Calculated properties

Calculations on O2TeY2 in P-3m1, #164 with LDA yield a volume of 18.0 Å³ per atom.
Calculations on Nb5Mo in Cmmm with GGA-PBEsol yield a volume of 17.1 Å³ per atom.
Calculations on Ga2S2Se in Cc (-2% biaxial strain in the (001) plane) with LDA yield a volume of 21.1 Å³ per atom.
With LDA, we obtain for B3 BeSe a volume of 16.5 Å³ per atom.
Calculations on AgAlS4Si in I-4, #82 ((001)-plane biaxial strain: +0.5%) with MACE-MPA-0 (machine-learned potential) yield a volume of 22.5 Å³ per atom.
Calculations on BiMgO3 in R-3, #148 ((10-10)-plane biaxial strain: -1%) with HSE yield a volume of 13.2 Å³ per atom.
Calculations on Ag2AsO8PSr2 in Amm2, #38 with MACE-MPA-0 (machine-learned potential) yield a volume of 15.3 Å³ per atom.
Calculations on Nb5Cr in Cmmm (-3.6% biaxial strain in the (010) plane) with SevenNet-l3i5 (machine-learned potential) yield a volume of 17.1 Å³ per atom.
With PET-MAD-S 1.6 (machine-learned potential), we obtain for BrH2I3Tl2 in Fmm2, #42 a volume of 32.5 Å³ per atom.
Calculations on CuLiPd6Pt4 in I4/mmm, #139 with r²SCAN yield a volume of 14.4 Å³ per atom.
Calculations on CuInS4Si in I-4, #82 ((001)-plane biaxial strain: +0.5%) with PET-OMat-S+D3(BJ) (machine-learned potential) yield a volume of 21.2 Å³ per atom.
With r²SCAN+D3(BJ)-ATM, we obtain for B4CCl6O in R3m, #160 a volume of 21.5 Å³ per atom. Experimentally, it has a volume of 22.69 Å³/atom (292 K, diffraction).